DFT results

Task: estimate the r2SCAN meta-GGA result for Ba2PdO2F2 in I4/mmm.
Answer: volume per atom 17 A^3/atom
Measurements on it find a volume of 17.19 Å³/atom (diffraction).